First-principles data

## tetragonal CuYOTe [P4/nmm]
DFT-PBEsol results
Hill shear modulus: 34.80 GPa
VRH Young's modulus: 91.69 GPa
C11: 170.8 GPa
C12: 49.37 GPa
C13: 55.61 GPa

## rhombohedral LiNaKSb [R3m]
PBEsol+D3(BJ) results
remark: doubtful: it includes the strain energy of another functional's geometry
ΔEf: -0.45 eV atom⁻¹

## rhombohedral GaIn₂Y₂N₅ [R-3m], constrained to the Sc₂In₂GaN₅ lattice
DD-PBE0+SOC results
calculated band gap: 2.50 eV

## orthorhombic Zn₂MgSeTe₂ [Imm2]
DFT-HSE06 results
calculated band gap: 2.47 eV

## monoclinic InGa₂AsS₃ [Cm]
DFT (LDA) results
CBM effective mass: 0.12 mₑ

## monoclinic Ga₂Cu₂Se₃S [C2], at 4 GPa
DFT-HSE06 results
calculated lowest direct band-gap energy E_dir: 1.770 eV
lab value: CuGaS0.5Se1.5 (alloy, I-42d) at ambient pressure: optical gap = 1.67 eV (absorption)

## LiH [R3m]
r2SCAN+D4 results
remark: without LO-TO splitting
maximum zone-center phonon frequency (no LO-TO splitting): 1170 cm⁻¹
lab value: LiH (Fm-3m): highest zone-centre phonon = 590.4 cm⁻¹ (zone-centre TO phonon)

## hexagonal Co₃HoB₂ [P6/mmm]
DFT-HSE06 results
remark: doubtful: the cells may be in different spin or electronic states, so their differences needn't come from the stated change
net magnetic moment μ: 0.87 μB per atom
lab value: saturation moment per atom = 1.627 μB (magnetization at 4.2 K up to 7 T)

## Re5Ga [Cmmm], +3% biaxial strain in the (100) plane
DFT-PBEsol results
min. optical phonon freq. at Γ (imag. as negative): 53.64 cm⁻¹

## NaRa2O6I [Fm-3m]
DFT-HSE06 results
V/N: 15.3 Å³/atom

## orthorhombic Cu₂SiS₃ [Cmc2₁], ε_biax = +0.75% in the (010) plane
DFT-r2SCAN results
remark: without LO-TO splitting
maximum zone-center phonon frequency (no LO-TO splitting): 548 cm⁻¹

## MgSn2S2Se [Immm]
mBEEF results
hole effective mass (harmonic mean over directions): 0.200 mₑ